DFT results

| Formula | Space group | Case | Functional | Remark | Result | measured |
|---|---|---|---|---|---|---|
| trigonal Na2LaAgI6 | P-3m1, trigonal | - | DFT (PBEsol) | - | calculated minimum vertical band gap 2.686 eV | - |
| triclinic SnHfSiGeO7 | P1, triclinic | -3.6% strain along the [001] axis, no transverse cell relaxation | LAK | - | calculated minimum vertical band gap 3.549 eV | - |
| orthorhombic Hf2CdN | Cmcm, orthorhombic | - | OFR2 | - | average volume per atom 16.0 Å³/atom | - |
| triclinic ordered KSnSe2.5S0.5 | P1, triclinic | - | r2SCAN meta-GGA | without LO-TO splitting | highest phonon wavenumber at q = 0 (without LO–TO splitting) 347 cm⁻¹ | - |
| trigonal SrCoO6I | P312, trigonal | - | r2SCAN+rVV10 | - | ΔEf -1.52 eV per atom | - |
| Ag2HgSiS2Se2 | C2 | - | rev-vdW-DF2 | - | average volume per atom 24.1 Å³/atom | - |
| tetragonal BaCo2B2 | I4/mmm, tetragonal | - | DFT (PBEsol) | - | density of states within about 0.2 eV of the Fermi energy 0.367 states/eV per atom; G_VRH 60.66 GPa; Hill-averaged Young's modulus 152.9 GPa; elastic modulus C11 246.8 GPa; elastic modulus C12 70.43 GPa; elastic modulus C13 50.18 GPa | - |
| CdSiN2 | I-42d | at 8 GPa | r2SCAN+D4 | - | average volume per atom 11.3 Å³/atom | - |
| SrAgAs | P63/mmc | - | r2SCAN meta-GGA | - | incompressibility 55 GPa | - |
| tetragonal Ga4BAs5 | I-4, tetragonal | - | DFT (PBEsol) | - | lowest zone-center optical phonon frequency (negative if imaginary) 94.46 cm⁻¹ | - |
| rhombohedral LaFeO3 | - | ε_biax = +2.4% in the (0001) plane | r2SCAN meta-GGA | - | average volume per atom 12.6 Å³/atom | unstrained LaFeO3 (Pnma): volume = 12.10 Å³/atom (50 K, diffraction) |
| tetragonal BaFe2C2 | I4/mmm, tetragonal | ε_biax = +3% in the (001) plane | HSE06 hybrid DFT | - | average volume per atom 14.3 Å³/atom | - |
| monoclinic CsVI6 | C2/m, monoclinic | - | PET-OMat-S (machine-learned potential) | without LO-TO splitting | highest phonon wavenumber at q = 0 (without LO–TO splitting) 131 cm⁻¹ | - |
| tetragonal MgZn2O3 | I-4m2, tetragonal | - | HSE06 hybrid DFT | - | calculated energy gap 3.04 eV | MgZn2O3 (alloy, P63mc): band gap = 3.99 eV (film, optical transmission) |
| orthorhombic La2Au3Si | Pmm2, orthorhombic | - | LAK | - | density of states within about 0.2 eV of the Fermi energy 0.566 states/eV per atom | - |
| monoclinic Ba2LiAgP2 | C2/m, monoclinic | - | r2SCAN meta-GGA | - | average volume per atom 25.9 Å³/atom | - |